Computed values

AsF3 in Ama2, no. 40 by HSE06+D3 (remark: doubtful: two programs disagree under rev-vdW-DF2) -> lattice constant b 7.453 Å, lattice constant c 5.111 Å
C6H4Br2O2Se in Pc by r²SCAN+D3(BJ) -> calculated band gap 3.12 eV
Ag5In3 in C2/m, no. 12 by DFT-PBEsol (remark: doubtful: the cells may differ in a second way, such as a distortion that only some of them made, so their differences needn't come from the stated change) -> volume 18.8 Å³ per atom
Mg2LaTaO6 in R-3, at 10 GPa by DFT-PBEsol -> onset of strong absorption (10 per μm) 4.576 eV, reflectance at 589 nm 14.16 %, refractive index at 589 nm 2.207, extinction coefficient at 589 nm 0.000, refractive index at 193 nm 2.261, extinction coefficient at 193 nm 1.173
Ru4NiAl5 in C2/m, no. 12 by SevenNet-l3i5 (machine-learned potential) -> energy of formation -0.72 eV per atom
ordered In1.5Al0.5NAs in Pm, no. 6 by DFT-HSE06 -> density of states within about 0.2 eV of the Fermi level 0.027 states/eV per atom
spinel ZnGa2O4 in Fd-3m by PBEsol+U -> calculated band gap 2.67 eV
GaAl2PAs2 in Imm2, no. 44, -3% isotropic strain within the (100) plane by DFT-PBEsol -> volume 21.1 Å³ per atom
Mg3HfSe2Br6 in P21/c by DFT-PBEsol -> energy of formation -1.36 eV per atom
CuAl2-type In2Cu in I4/mcm, no. 140 by DFT-r2SCAN -> energy of formation -0.02 eV per atom
Sr2IrO4 in I4/mmm, no. 139 by SevenNet-l3i5 (machine-learned potential) -> bulk modulus 131 GPa [measured: Sr2IrO4 (I41/acd): bulk modulus 162 GPa (20 K, synchrotron powder XRD in a diamond anvil cell with helium)]
MnNiF6 in R-3, no. 148 by DFT-PBEsol -> lowest optical phonon at the zone centre (negative if imaginary) 127.6 cm⁻¹
VPt2SSe5 in Cm, no. 8 by PBEsol+DMFT -> calculated band gap 0.00 eV
Mo8Zn in I4/mmm, no. 139 by PET-OMat-S (machine-learned potential) -> lowest optical phonon at the zone centre (negative if imaginary) 109.9 cm⁻¹
Ca2AsH in P4/nmm by DFT-r2SCAN -> energy of formation -1.12 eV per atom
Cs2SnCl2At2 in I4/mmm, no. 139 by SCAN -> hole mass (harmonic mean over directions) 0.363 m_e
BaZnC2O6 in R-3m, no. 166 by DFT-HSE06 -> calculated smallest direct gap 5.257 eV, hole mass (harmonic mean over directions) 1.745 m_e
NiAl3 in Pmmm, no. 47, +0.8% isotropic strain within the (001) plane by DFT-r2SCAN (remark: without LO-TO splitting) -> top optical phonon 410 cm⁻¹
Ru6Cd5P in Immm, no. 71, under 20 GPa by DFT-HSE06 -> calculated band gap 0.00 eV
TiTaCo4Pt2 in Pmm2, no. 25 by DFT-r2SCAN (remark: doubtful) -> net moment 0.35 μB per atom
Ga2AlP2As in I4/mmm, no. 139 by DFT-r2SCAN -> energy of formation -0.11 eV per atom
cubic LaAlO3 in Pm-3m by DFT-HSE06 -> lattice constant a 3.777 Å, density 6.594 g/cm³, mean distance to the nearest neighbour 2.045 Å [measured: a = 3.79 Å (perovskite, cubic perovskite cell); LaAlO3 (rhombohedral perovskite, R-3c): density 6.51 g/cm³]
Ga4PAsSb2 in Cm, +4.5% shear strain between [001] and [010] by DFT-r2SCAN (remark: doubtful: the k-mesh, or the interpolation on it, may be too coarse) -> density of states within about 0.2 eV of the Fermi level 0.015 states/eV per atom
Cu3Pt2Ni in P3m1, no. 156 by DFT-r2SCAN -> energy of formation -0.04 eV per atom
Al7P3As3Sb in Imm2 by PET-OMAD-S (machine-learned potential) -> elastic Debye temperature 387.1 K
Na2SiSe3 in P21/c, no. 14, constrained to the Ag2SiSe3 lattice by HSEsol -> calculated band gap 3.15 eV
SiO2 in P212121, no. 19, +1% isotropic strain within the (001) plane by DFT-PBEsol -> longest distance from O to its first shell of neighbours 1.620 Å, strain normal to the (001) plane 0.172 %
GaPO4 in C2/m, no. 12 by DFT-PBEsol -> mean electron mass 0.41 electron masses
MgSe2 in C2/c, no. 15 by PET-OMAD-S (machine-learned potential) -> bulk modulus 44 GPa
HfGeN2O in Cc, no. 9, -1.5% biaxial (001) strain at constant perpendicular cell length by DFT-PBEsol -> hole mass (harmonic mean over directions) 2.551 m_e, energy relative to the unstrained cell 5.218 meV/atom, mean in-plane stress, positive in tension -2.911 GPa
PtNi6Au in P4/mmm, no. 123, -2.25% biaxial (001) strain at constant perpendicular cell length by DFT-PBEsol -> density of states within about 0.2 eV of the Fermi level 1.552 states/eV per atom, spin polarisation near the Fermi level -68.50 %, largest spin moment on one atom 0.574 μB, mean in-plane stress, positive in tension -12.36 GPa
CuCo4NiGa2 in R-3m by SevenNet-l3i5 (machine-learned potential) -> shear modulus (Hill average) 41.48 GPa, Young's modulus (Hill average) 115.6 GPa, elastic constant C11 314.6 GPa, elastic constant C12 141.2 GPa, elastic constant C13 92.38 GPa, elastic constant C33 338.2 GPa